Within PBE, monoclinic K4Sn3Si9P12 (space group Pm, No. 6) is found to have a mean distance from Sn to its 3 nearest neighbours of 2.565 Å and a mean distance from Si to its 3 nearest neighbours of 2.354 Å.
Within PBE, a sheet of SnS2 is found to have an electron affinity of 5.24 eV.
Within r2SCAN+D3(BJ), the As_{S} defect (next to 2 Ta and 1 W) in orthorhombic TaW2MoS8 (space group Pmm2, No. 25) (sublattice concentration 1/16) is found to have a density of states within about 0.4 eV of the Fermi level of 0.240 states/eV per atom.
A nanosheet of monoclinic Bi3SbSeTe5 (space group Cm, No. 8) (thickness of 2 layers) was studied in HSE06 (remark: doubtful), where its ionization energy equals 5.06 eV.
Within PBE, Mo substituting for Nb in SbNbTe4 (space group P2/m) (1 in 4) (remark: doubtful: it includes the strain energy of another functional's geometry) is found to have a substitution energy of 1.21 eV.
A nanosheet of trigonal Ga2TeSe (space group P3m1, No. 156) (thickness of 3 layers) was studied in PBE0@PBE, where its calculated smallest direct gap equals 1.792 eV. As measured, GaTe0.5Se0.5 (alloy, monoclinic, C2/m) has a band gap of 1.8 eV (nanostructure, photoluminescence).
Within PBE, rhombohedral In3AlAs4 (space group R3m, No. 160) is found to have a calculated gap between filled and empty levels of 0.069 eV.
Within SevenNet-l3i5 (machine-learned potential), the orthorhombic Si2N2O (010) surface (space group Cmc21, No. 36) (film thickness 8.3 Å) is found to have a surface energy of 2.08 J/m2.
the orthorhombic CaF2 (010) surface (space group Pmc21, No. 26) (film thickness 8.3 Å) was studied in HSE06@PBE, where its calculated band gap equals 7.97 eV. Experiment gives bulk CaF2 (Fm-3m) a band gap of 12.0 eV.
A nanosheet of 2H-WSSe (1L) was studied in rev-vdW-DF2, where its hole mass (harmonic mean over directions) equals 0.469 m_e.
the rhombohedral MgZnO2 (11-20) surface (space group R3m, No. 160) (film thickness 6.5 Å) was studied in HSEsol, where its ionization energy equals 6.84 eV.
the monoclinic Sc4InN5 (110) surface (space group C2/m, No. 12) (film thickness 12.1 Å) was studied in revPBE (remark: doubtful: it includes the strain energy of another functional's geometry), where its surface energy equals 2.40 J/m2.